DFT results

orthorhombic Si₂GeO₆ (C222), +2.4% uniaxial strain along [100] by HSE06@PBE → computed minimum direct band gap 6.643 eV
FePtCo6 (P4/mmm) by MACE-MPA-0 (machine-learned potential) → V/N 11.8 Å^3/atom
trigonal B₃As₂Sb (P3m1), -2.4% uniaxial strain along [0001] by DFT-PBEsol → elastic strain energy 8.283 meV per atom, uniaxial stress (tension positive) -7.351 GPa
hexagonal ZnCd₂O₃ (P6̄m2) by DFT (r2SCAN) → mass per unit volume 6.544 g cm⁻³, mean nearest-neighbour distance 2.183 Å, lattice constant a 3.780 Å, unit-cell edge length c 13.87 Å, average of the 5 shortest interatomic distances from the Cd site 2.255 Å
ScInO3 (R32) by DFT (LDA) → electron effective mass 0.35 m_e
Pb2SSe, sheet by hybrid DFT (HSE06) (remark: doubtful) → IP 4.75 eV
SiO2 (C2) by non-SCC DFTB (tight binding) → V/N 16.2 Å^3/atom; vs experiment: SiO2 (P3221): volume 12.57 Å³/atom (diffraction)
hexagonal InAgBa₆ (P6̄m2), at 1 GPa by DFT-PBEsol (remark: doubtful) → V/N 39.2 Å^3/atom
cubic HgMn (Pm3̄m), on the lattice of MnPd by DFT-PBE → density of states within about 0.2 eV of the Fermi energy 0.861 states/eV per atom, average vF 3.508 10⁵ m/s, spin polarization P close to the Fermi level -53.53 %, highest spin moment of any atom 3.205 μ_B
face-centered cubic Ti by LAK → V/N 18.2 Å^3/atom; vs experiment: Ti (P63/mmc): volume 17.66 Å³/atom (diffraction)
Cd5Se4Te (Imm2) by optB88-vdW → G_VRH 12.84 GPa, isotropic Young's modulus in the Voigt–Reuss–Hill (VRH) scheme 35.04 GPa, polycrystalline Poisson's ratio ν (Hill average) 0.364, aggregate compressional wave velocity VP 3.362 km s⁻¹, S-wave velocity of the polycrystalline material 1.552 km s⁻¹
orthorhombic Ni₄Pt₂FePd (Pmmm) by DFT (r2SCAN) (remark: doubtful) → V/N 12.6 Å^3/atom
WSSe, two-dimensional (2D) nanosheet, +2% biaxial strain in its plane by GFN1-xTB (tight binding) → directionally averaged hole effective mass (harmonic mean) 1.093 m_e, elastic strain energy 9.890 meV per atom, average in-plane stress (tensile positive) 2.457 N/m
InAlSb2 (P-4m2), +1% biaxial strain in the (110) plane by DFT-PBEsol → V/N 32.1 Å^3/atom
monoclinic Li₂N₂S₃O₃ (C2), +2% uniaxial strain along [100] by PBE+D3 → electron effective mass 1.34 m_e
rhombohedral GaInNi₄Mn₂ (R3̄m), -3.6% uniaxial strain along [1-100] by DFT (r2SCAN) → density of states within about 0.2 eV of the Fermi energy 0.469 states/eV per atom, spin polarization P close to the Fermi level -24.43 %, highest spin moment of any atom 3.728 μ_B
GaAlN2 (P3m1), -1% biaxial strain in the (0001) plane by GLLB-SC → directionally averaged hole effective mass (harmonic mean) 0.676 m_e
cubic TiYS₃ (Pm3̄m) by PET-OMat-S (machine-learned potential) → bulk modulus 93 GPa
GeP2Te4 (I-4m2), at 4 GPa by DFT (LDA) (remark: doubtful) → density of states within about 0.2 eV of the Fermi energy 0.526 states/eV per atom
CoPdSi2 (P21), +0.5% biaxial strain in the (001) plane by DFT-PBE → computed energy band gap 0.00 eV
tetragonal GeO₂ (I4₁/amd) by rSCAN → computed energy band gap 3.01 eV; vs experiment: GeO2 (rutile, P42/mnm): band gap 4.6 eV
tetragonal ZrCoP₂ (P4/nmm), +3% uniaxial strain along [001], other dimensions held by MACE-MPA-0 (machine-learned potential) (remark: without LO-TO splitting) → top zone-centre optical mode 352 cm-1
trigonal TaSi₂C₃ (P3m1) by rev-vdW-DF2 → density of states within about 0.2 eV of the Fermi energy 0.332 states/eV per atom
MgCdS2 (P3m1), at 4 GPa by DFT-PBE → computed minimum direct band gap 2.275 eV
hexagonal BiBr₃ (P6₃/m) by PET-OMat-S (machine-learned potential) (remark: doubtful: it relaxed to a cell whose proportions differ from the given one's by over 8%) → V/N 44.5 Å^3/atom; vs experiment: BiBr3 (C2/m): volume 36.37 Å³/atom (diffraction)
monoclinic Al₅InP₆ (Cm), -1% uniaxial strain along [010] by DFT-PBE → distance from In to its farthest first-shell neighbor 2.552 Å
hexagonal GaPtMn (P6₃/mmc) by DFT-PBEsol → V/N 14.2 Å^3/atom; vs experiment: volume 15.08 Å³/atom (diffraction)
monoclinic W₄C₃Si₅ (Cm) by PET-MAD-S 1.6 (machine-learned potential) → formation enthalpy 0.39 eV/atom
hexagonal SnRh (P6₃/mmc), on the lattice of PtSn by DFT-PBE → lowest zone-center optical phonon frequency (negative if imaginary) 98.92 cm-1
orthorhombic Sn₂PbCaO₆ (Amm2) by LAK (remark: doubtful: it includes the strain energy of another functional's geometry) → formation enthalpy -2.06 eV/atom
trigonal MoNbS₃Se (P3m1) by PBE+D3(BJ) → density of states within about 0.2 eV of the Fermi energy 0.453 states/eV per atom, direction-averaged Drude plasma frequency 2.250 eV, intraband plasma frequency ωp (E ∥ ab) 2.701 eV, intraband plasma frequency ωp (E ∥ c) 0.768 eV, bulk resistivity × MFP, directional mean 27.25 10⁻¹⁶ Ω m², in-plane ρλ product 19.39 10⁻¹⁶ Ω m²
hexagonal Ru₂B₃ (P6₃/mmc) by DFT-PBEsol → lattice constant a 2.892 Å, unit-cell edge length c 12.75 Å, mass per unit volume 8.439 g cm⁻³, mean nearest-neighbour distance 2.044 Å, shortest center-to-vertex distance in the B coordination polyhedron 1.845 Å, distance from B to its farthest first-shell neighbor 2.180 Å; vs experiment: a = 2.905, c = 12.816 Å (neutron powder diffraction), density 8.32 g/cm³ (hexagonal, theoretical density from lattice)